Simulation summary

Crystal, Symmetry, System, Functional, Remark, Result, measured
petříčekite (copper diselenide), -, "(100) surface, d_slab = 12.5 Å", PBE, doubtful: it includes the strain energy of another functional's geometry, specific surface energy 0.33 J m⁻², -
TiNbO4, Cmmm, "(100) surface, 13.2 Å film", PBEsol, -, specific surface energy 0.74 J m⁻², -
CdZn3O4, No. 38, -, HSE06@PBE, -, calculated band-gap energy 1.88 eV, "CdZn3O4 (alloy, P63mc): band gap 2.46 eV (film, near-band-edge luminescence)"
PtPdSi2, No. 31, "(100) surface, d_slab = 3.5 Å", PBEsol, -, specific surface energy 1.43 J m⁻², -
Si2GeN4, No. 11, "(010) surface, d_slab = 7.5 Å", rSCAN, doubtful: it includes the strain energy of another functional's geometry, specific surface energy 2.71 J m⁻², -
AlCu, No. 123, "(101) surface, d_slab = 10.7 Å", EAM (force field), -, specific surface energy 1.50 J m⁻², -
Li2HfF6 (lithium hexafluorohafnate), No. 162, "(11-20) surface, d_slab = 7.5 Å", HSE06@PBE, -, electron affinity χ 2.64 eV, -
fluorite-type platinum dialuminide, -, -, MACE-MPA-0 (machine-learned potential), -, formation energy from the elements -0.90 eV per atom, "formation enthalpy -252 kJ/mol, or -0.8706 eV/atom (quoted from the de Boer and Pretorius compilations)"
HfZrSe2Te2, No. 156, -, r2SCAN+rVV10, -, electronic density of states near the Fermi level (within about 0.4 eV) 0.133 states/eV per atom, -
PbSn4Te5, No. 139, "V_Sn^{0} center (site 1 of 2), 30-atom supercell, referenced to the pure elements", PBE, -, ΔEf 1.48 eV, -
In3Ga2AlSb6, P3m1, "Mg substituting for In (site 3 of 3), 1 in 9", PBEsol, -, substitution energy E_sub 0.01 eV, -
MgSe (magnesium selenide), -, "(11-20) thin film, ca. 8 Å thick, outermost selenium exchanged for sulfur", r2SCAN+rVV10, -, electron affinity χ 2.93 eV, -
Sb2SeTe2, C2/m, -, PBE+D3(BJ), -, length of lattice vector a 7.254 angstrom; lattice constant b 4.191 angstrom; c-axis lattice parameter 19.65 angstrom, -
Sr2SeS, No. 123, -, GLLB-SC, -, calculated lowest direct band-gap energy E_dir 4.675 eV, -
AgScS2, No. 160, -, PBE, -, calculated widest band gap in the vicinity of the Fermi level 1.231 eV; calculated E_gap (HOMO-LUMO) 1.231 eV, -
Al (aluminum), -, "(111) surface, d_slab = 7.0 Å", PBE, doubtful, electronic density of states near the Fermi level (within about 0.2 eV) 0.338 states/eV per atom, -